Calculated properties

When B2 nickel monoaluminide (Pm-3m, No. 221) is calculated with PBEsol, the volume is 11.7 Å³/atom. Measurements on it find a volume of 11.96 Å³/atom (diffraction).
When In2CS (R3m, No. 160) is calculated with PBE, the volume is 21.4 Å³/atom.
We ran MACE-MPA-0 (machine-learned potential) on lanthanum copper oxyselenide (P4/nmm, No. 129) and found that its volume is 18.4 Å³/atom. In the lab, it shows a volume of 18.19 Å³/atom (diffraction).
We ran MACE-MPA-0 (machine-learned potential) on Y2ScAlO6 (R3) and found that its volume is 12.4 Å³/atom.
When indium antimonide is calculated with SevenNet-l3i5 (machine-learned potential), the volume is 36.7 Å³/atom. When it is measured, the volume is 33.98 Å³/atom (diffraction).
We ran PBEsol on Al4P3Sb (R3m, No. 160) and found that its volume is 22.5 Å³/atom.
When HfTe2 (P-3m1) is calculated with LDA, the volume is 27.7 Å³/atom.
We ran PBE on InAl3NAs3 (Pmm2, No. 25) and found that its volume is 21.1 Å³/atom.
When CdHgZn2S4 (P3m1, No. 156) is calculated with PBE, the volume is 23.2 Å³/atom.
When SnPtS2Se2 (Pm, No. 6) is calculated with PET-MAD-S 1.6+D3(BJ) (machine-learned potential), the volume is 22.2 Å³/atom.
We ran PBEsol on Sr2HfZrO6 (P4/mmm, No. 123) and found that its volume is 13.9 Å³/atom.
When ferroelectric orthorhombic zirconia is calculated with rigid-ion Morse (force field), the volume is 11.4 Å³/atom. Measurements on it find a volume of 11.28 Å³/atom (diffraction).
We ran MACE-MPA-0 (machine-learned potential) on SnSiGe2 (C2/m) and found that its volume is 24.9 Å³/atom.
We ran PET-MAD-S 1.6+D3(BJ) (machine-learned potential) on Sn4Se5S3 (Cm, No. 8) and found that its volume is 24.9 Å³/atom.
When Hf2TiZrS8 (P2/m, No. 10) is calculated with LDA, the volume is 19.9 Å³/atom.
We ran r2SCAN on beta-copper(I) chloride and found that its volume is 19.2 Å³/atom. In the lab, CuCl (P63mc) shows a volume of 21.25 Å³/atom (diffraction).